When tetragonal Li4Cd2CS2 in P4/mmm, #123 is calculated with DFT (LDA), the mean density of states in a window of roughly ±0.2 eV centred on EF is 0.287 states/eV per atom. When trigonal PbSi5 in P3m1, #156 (-1.2% uniaxial strain along [0001]) is calculated with DFT-PBEsol, the mean density of states in a window of roughly ±0.2 eV centred on EF is 0.149 states/eV per atom, the strain energy is 1.351 meV/atom and the tension-positive uniaxial stress is -1.622 GPa. We ran WC on MnCo3PtNi3 in P-4m2 and found that its mean density of states in a window of roughly ±0.2 eV centred on EF is 1.502 states/eV per atom, its spin polarization around the Fermi energy is -18.58 % and its largest single-site spin moment (m_max) is 2.580 Bohr magnetons. We ran DFT-PBE on tetragonal Ti2Ru4NiAl3 in P4mm, #99 (remark: doubtful: the k-mesh, or the interpolation on it, may be too coarse) and found that its mean density of states in a window of roughly ±0.2 eV centred on EF is 0.461 states/eV per atom. We ran DFT (r2SCAN) on monoclinic Sr2LaTaAs4 in C2/m, #12 (-0.5% uniaxial strain along [010]) and found that its mean density of states in a window of roughly ±0.2 eV centred on EF is 0.151 states/eV per atom. We ran DFT-PBEsol on rhombohedral Li3Zr2Ir3B in R3m, #160 (-2.25% uniaxial strain along [0001]) and found that its mean density of states in a window of roughly ±0.2 eV centred on EF is 0.579 states/eV per atom, its strain energy is 4.488 meV/atom and its tension-positive uniaxial stress is -4.431 GPa. We ran DFT (r2SCAN) on TiHfCN in P4/mmm and found that its mean density of states in a window of roughly ±0.2 eV centred on EF is 0.295 states/eV per atom, its avg. Fermi velocity vF is 6.675 10⁵ m/s, its shear modulus (VRH average) is 206.1 GPa, its Young's modulus E in the Hill approximation is 490.0 GPa, its elastic stiffness constant C11 is 510.0 GPa and its elastic stiffness constant C12 is 132.9 GPa. We ran DFT (LDA) on monoclinic ordered Si0.5Ge0.2Sn0.3 in Cm, #8 (+1% biaxial strain in the (001) plane) (remark: doubtful: the k-mesh, or the interpolation on it, may be too coarse) and found that its mean density of states in a window of roughly ±0.2 eV centred on EF is 0.054 states/eV per atom. We ran optB88-vdW on Li2F in P-3m1 (+1.6% uniaxial strain along [11-20]) (remark: doubtful) and found that its mean density of states in a window of roughly ±0.2 eV centred on EF is 0.133 states/eV per atom. When hexagonal ordered W0.5Mo0.5Sb in P-6m2, #187 is calculated with rSCAN, the mean density of states in a window of roughly ±0.2 eV centred on EF is 0.425 states/eV per atom and the avg. Fermi velocity vF is 5.738 10⁵ m/s. When FeB in Pnma is calculated with DFT (r2SCAN), the mean density of states in a window of roughly ±0.2 eV centred on EF is 0.602 states/eV per atom, the spin polarization around the Fermi energy is -32.49 % and the largest single-site spin moment (m_max) is 1.900 Bohr magnetons. As measured, it has an ordered moment of 1.1 μB (for Fe, 4 K, magnetisation). When rhombohedral CoNiCu4 in R-3m, #166 is calculated with DFT (LDA), the mean density of states in a window of roughly ±0.2 eV centred on EF is 1.215 states/eV per atom, the spin polarization around the Fermi energy is -57.64 % and the largest single-site spin moment (m_max) is 1.243 Bohr magnetons.